{"formula": "Ti3CN2", "sg": "C2/m", "xc": "r²SCAN", "enthalpy of formation [eV atom⁻¹]": -1.68}
{"formula": "AlN", "case": "neutral oxygen at an interstitial site, 36-atom cell, Al-rich growth conditions", "xc": "LDA", "remark": "doubtful: it includes the strain energy of another functional's geometry", "energy of formation [eV]": 0.81}
{"formula": "ordered Sn0.25Ge0.125Si0.625", "sg": "Pm", "xc": "MACE-MPA-0 (machine-learned potential)", "enthalpy of formation [eV atom⁻¹]": 0.09}
{"formula": "In2GaSb3", "sg": "P3m1", "case": "neutral gallium vacancy, simulation box of 24 atoms", "xc": "PBEsol", "remark": "doubtful", "electronic DOS in a window of about ±0.4 eV centered on the Fermi energy [states/eV per atom]": 0.331}
{"formula": "ordered Al0.5Ga0.5As(100)", "sg": "P-4m2", "case": "18.3 Å slab", "xc": "PBE", "electron affinity [eV]": 4.15}
{"formula": "monoclinic InSe", "case": "sheet, 3-layer stack", "experiment": "InSe (gamma, layered, R3m): optical gap 1.69 eV (few layers, 3 layers, 300 K, photoluminescence)", "xc": "rev-vdW-DF2", "computed band gap [eV]": 1.30}
{"formula": "CrNbS2Se2", "sg": "P2/m", "case": "sheet, thickness 1 layer", "xc": "rev-vdW-DF2", "net magnetic moment μ [μB/atom]": 0.41}
{"formula": "NaBi", "case": "(110) film, slab thickness ca. 14 Å, Miller indices {100} in the underlying cubic lattice, K substitution at the outermost Na positions", "xc": "LDA", "work function [eV]": 2.34}
{"formula": "Hf2S2TeSe", "case": "sheet", "xc": "LDA", "computed band gap [eV]": 0.00}
{"formula": "ordered Mo0.5W0.5N(11-20)", "sg": "P-6m2", "case": "7.1 Å slab", "xc": "r²SCAN", "work function [eV]": 4.50}
{"formula": "Cd2MgSeTe2", "sg": "P3m1", "xc": "GLLB-SC", "computed band gap [eV]": 1.45}
{"formula": "ordered Hf0.5Zr0.5GeO4", "sg": "C2", "xc": "r²SCAN", "a-axis length [Å]": 6.877, "unit-cell edge length b [Å]": 10.53, "lattice parameter c [Å]": 4.863}
{"formula": "ScInO3", "sg": "R-3", "case": "(0001) surface, 14.2 Å film", "xc": "r²SCAN", "ionization potential (IP) [eV]": 6.35}
{"formula": "beta-quartz GeO2", "sg": "P6222", "xc": "PBE", "conduction-band effective mass [m_e]": 0.38}
{"formula": "Mg6AlSn", "sg": "P-6m2", "case": "Cd substituting for Mg (site 2 of 2), 1 in 18", "xc": "SevenNet-0 (machine-learned potential)", "substitution energy [eV]": -0.01}
{"formula": "fluorite-type CoSi2", "sg": "Fm-3m", "case": "neutral antisite silicon on the cobalt sublattice, simulation box of 24 atoms", "xc": "PBEsol", "mean outward displacement of first-shell atoms from the defect site [Å]": 0.144, "largest displacement magnitude among host-lattice atoms [Å]": 0.144}